Calculated properties

Q: What does DFT-PBEsol give for Pb4MgTeSe4 in I4/m?
A: The elastic constant C13 is 12.80 GPa, the elastic constant C33 is 124.0 GPa, the elastic constant C44 is 14.53 GPa, the Poisson's ratio (Hill average) is 0.276, the longitudinal speed of sound in a polycrystal is 3.289 km/s and the transverse speed of sound in a polycrystal is 1.829 km/s.

Q: What does optB88-vdW give for H$_3$SBr in No. 160?
A: The volume is 15.3 Å³/atom.

Task: estimate the DFT-PBEsol result for MgCu$_2$SnSe$_4$ in No. 82 (applied [110]–[001] shear of +3%).
Answer: energy relative to the unstrained cell 1.917 meV/atom and shear stress 0.879 GPa

Task: estimate the PET-OMat-S (machine-learned potential) result for chalcopyrite copper indium diselenide in No. 122 (under 4 GPa).
Answer: volume 23.8 Å³/atom
Experimentally, CuInSe2 (I-42d) at ambient pressure has a volume of 24.26 Å³/atom (diffraction).

Task: estimate the PET-OMat-S (machine-learned potential) result for Ni$_5$SiAs in No. 123 (-0.5% strain applied along the [001] axis).
Answer: volume 11.8 Å³/atom

Q: What does TASK give for lanthanum niobate (LaNbO$_4$) in No. 13?
A: The computed smallest direct gap is 4.506 eV.
Experimentally, LaNbO4 (monoclinic fergusonite, C2/c) has a band gap of 4.35 eV (powder, UV-vis diffuse reflectance).

Task: estimate the DFT-PBEsol result for AlBAs$_2$ in No. 160.
Answer: computed smallest direct gap 0.538 eV

Task: estimate the DFT-PBEsol result for ZrAgGa$_5$ in No. 123.
Answer: density 7.262 g/cm³, mean distance to the nearest neighbour 2.683 Å, lattice constant a 4.369 Å, lattice constant c 6.561 Å and mean distance from the Ag site to its 8 nearest neighbours 2.612 Å

Task: estimate the DFT-r2SCAN result for BaSrCa$_3$Te$_5$ in No. 8.
Answer: hole mass (harmonic mean over directions) 0.377 m_e, shear modulus (Hill average) 22.80 GPa, Young's modulus (Hill average) 56.53 GPa, highest zone-centre vibration of the computed cell 185.2 cm⁻¹, energy of mixing from BaCa4Te5 and BaSr4Te5 in the C2/m structure 5.579 meV/atom and Poisson's ratio (Hill average) 0.240

Q: What does optB88-vdW give for Sn$_3$S$_3$Se$_2$Te in No. 146 (remark: without LO-TO splitting)?
A: The highest zone-center phonon is 277 cm-1.

Task: estimate the DFT-r2SCAN result for Cs$_2$AgAuTiS$_4$ in No. 21.
Answer: mean distance from Au to its 4 nearest neighbours 2.526 Å

Task: estimate the DFT-r2SCAN result for Pt$_5$Ge in No. 12.
Answer: lowest optical phonon at the zone centre (negative if imaginary) 16.22 cm⁻¹